DFT results

A Tl_Cd center in ordered Mg₀.₇₅Cd₀.₂₅S [P4̄3m] (site fraction 1/8) was studied in SevenNet-0 (machine-learned potential), where its substitutional energy equals 0.99 eV.
A Sn_Co center in fluorite-type cobalt disilicide (site fraction 1/8) was studied in LDA, where its mean density of states in a window of roughly ±0.4 eV centred on EF equals 0.231 states/eV per atom.
Within HSE06, an Ag_Pb center (site 2 of 3) in lead titanium oxide Pb₃TiO₅ [P2₁] (Ag doping level: 8.33%) is found to have a cell parameter a of 5.629 Å, a lattice parameter b of 10.63 Å, a unit cell dimension c of 5.734 Å, an average distance from the dopant site to its 4 nearest neighbors of 2.164 Å and a volumetric strain based on volume per atom of 0.731 %.
the titanium tantalum telluride TiTaTe [P4/nmm] was studied in r2SCAN+D3(BJ), where its volume per atom equals 20.9 A^3/atom.
A neutral V_Cu center (site 4 of 4) in Au₅Cu₇ intermetallic [C2/m] (periodic cell with 36 atoms) was studied in HSE06, where its mean density of states in a window of roughly ±0.4 eV centred on EF equals 0.223 states/eV per atom.
Within r2SCAN, RuNi2Cu [P-6m2] is found to have a mean density of states in a window of roughly ±0.2 eV centred on EF of 0.946 states/eV per atom and a mean magnitude of the group velocity on the Fermi surface of 3.572 10⁵ m/s.
Within r2SCAN+rVV10, the scandium nickel gallium silicide Sc₂Ni₂GaSi [C2/m] is found to have a computed band gap of 0.00 eV.
heterogenite-3R (HCoO₂) was studied in HSE06, where its computed largest energy gap near the Fermi level equals 4.051 eV and its computed highest occupied to lowest unoccupied eigenvalue gap equals 4.051 eV.
Within MGGAC, the (010) surface of Ni2Si [Pmmn] (7.5 Å film) is found to have a mean density of states in a window of roughly ±0.2 eV centred on EF of 0.584 states/eV per atom.
A (010) film of La3Au2As4 (about 8 Å thick (on the ordered crystal's own axes)) was studied in PBEsol, where its computed band gap equals 0.00 eV.
Zr₃Rh₂AuAl₃ intermetallic [P6̄2m] was studied in HSE06, where its computed band gap equals 0.00 eV.
Within PBEsol, CdSiSbAs [I2₁2₁2₁] is found to have a modulus of rigidity (Hill average) of 26.62 GPa, a VRH Young's modulus of 69.22 GPa, a highest Γ-point phonon frequency of the simulation cell of 355.1 cm⁻¹, a Poisson's ratio from the Hill-averaged bulk and shear moduli of 0.300, a longitudinal sound speed in the polycrystalline material of 4.218 km s⁻¹ and a transverse wave speed cT in a polycrystalline solid of 2.254 km s⁻¹.
Within PBEsol, a Hg_Al center (next to 5 Al and 6 Cu) in eta2-CuAl (site fraction 1/15) is found to have a substitutional energy of 0.64 eV.
Within PBEsol, the (100) surface of Pt₅Cu intermetallic [C2/m] (17.4 Å thick film) is found to have a mean density of states in a window of roughly ±0.2 eV centred on EF of 1.238 states/eV per atom.
Within HSE06, the zirconium iridium antimonide Zr₆IrSb₂ [P6̄2m] is found to have a C33 of 197.7 GPa, a C44 of 87.77 GPa and a Poisson's ratio from the Hill-averaged bulk and shear moduli of 0.262.
the calcium mercury oxide Ca₂HgO₃ [Immm] was studied in PBEsol, where its bulk modulus equals 118 GPa.
Within PBEsol, the (100) surface of ordered Cd₀.₆Zn₀.₄S₀.₆Se₀.₄ [Imm2] (8.1 Å thick film) is found to have an electron affinity (EA) of 4.16 eV.
Vanadium on the yttrium site in YB₆ (yttrium hexaboride) [Pm3̄m] (site fraction 1/8) was studied in r2SCAN, where its substitutional energy equals 3.59 eV.
The (10-11) surface of Y2C electride [R-3m] (6.1 Å film) was studied in MS-B86bl, where its electron work function equals 2.74 eV. When Y2C (R-3m) is measured, the work function is 2.9 eV (polycrystal, photoelectron spectroscopy).
Within PBEsol, an ultrathin sheet of AgP₂VS₆ (remark: not the ground state) is found to have a mean density of states in a window of roughly ±0.4 eV centred on EF of 0.303 states/eV per atom, a spin polarization P close to the Fermi level of 20.25 % and a highest spin magnetic moment among all atomic sites of 1.148 μB.
Within PBEsol+SOC, ScFe₂Pt₉ intermetallic [P4/mmm] (remark: not the ground state) is found to have a mean density of states in a window of roughly ±0.4 eV centred on EF of 0.965 states/eV per atom, a highest spin magnetic moment among all atomic sites of 3.257 μB and a maximum absolute m_orb over all atomic sites of 0.069 μB.
Within PBEsol, the (010) surface of sodium gold cobalt oxide Na₂AuCoO₄ [Amm2] (5.4 Å thick film) (remark: not the ground state) is found to have a net spin moment of 0.25 μ_B/atom.
The (0001) surface of Ti6Bi2N [P-3m1] (14.4 Å film) was studied in r2SCAN+rVV10+SOC, where its electron work function equals 4.01 eV.
Ca2InGaP2 [P4mm] was studied in PBEsol, where its mean density of states in a window of roughly ±0.4 eV centred on EF equals 0.297 states/eV per atom.